* Ni2AgAl4 [R3m]: HSE mean atomic volume 14.3 Å³ per atom
* GaAlSe2 [I4/mcm]: r²SCAN harmonic mean of the directional hole effective masses 0.402 m0
* awaruite (Ni3Fe): GGA-PBEsol lattice parameter a 3.487 Å, mass density 9.086 g cm⁻³, average nearest-neighbor distance ⟨dNN⟩ 2.465 Å [lab value: a = 3.54 Å (L1_2)]
* disilicon tritelluride [P-31m], +1.5% shear strain between [1-100] and [11-20]: HSE N(E) within ~0.2 eV of EF 0.311 states/eV per atom
* C4Br4S3 [P-1], at 3 GPa: GLLB-SC harmonic mean of the directional hole effective masses 2.842 m0
* In2CN2O2 [P6_3/mmc]: HSE theoretical smallest valence-to-conduction band gap at the same k-point 3.407 eV
* Sn2HfGe3Se12 [P1]: GGA-PBEsol theoretical band gap Eg 1.02 eV
* CsRb2RhO4 [I-4m2], -1% uniaxial strain along [001]: GGA-PBEsol theoretical band gap Eg 0.00 eV
* InMn2Rh3 [P4/mmm]: PBEsol+SOC magnetization M 1.37 Bohr magnetons per atom
* KCdN3O6 [R3]: vdW-DF-cx Voigt–Reuss–Hill shear modulus 13.98 GPa, VRH Young's modulus 36.94 GPa, elastic modulus C11 53.18 GPa, elastic modulus C12 26.37 GPa, elastic modulus C13 27.04 GPa
* CdSn5Te6 [C2/m], +1% biaxial strain in the (001) plane: MACE-MPA-0 (machine-learned potential) mean atomic volume 32.4 Å³ per atom
* NbMo6Cr [Cmmm]: GGA-PBEsol softest optical mode frequency at q = 0 (negative if unstable) 156.1 cm^-1
* Ag3In [I4/mmm]: PET-OMAD-S (machine-learned potential) mean atomic volume 17.8 Å³ per atom [lab value: Ag3In (Pm-3m): volume 17.79 Å³/atom (diffraction)]
* gadolinium oxytelluride [I4/mmm]: GGA-PBEsol maximum site-projected spin moment 6.764 μ_B
* HgP2 [R3m]: LDA E_form 0.06 eV/atom
* Cs2VI5Br [I4mm]: HSE theoretical band gap Eg 1.10 eV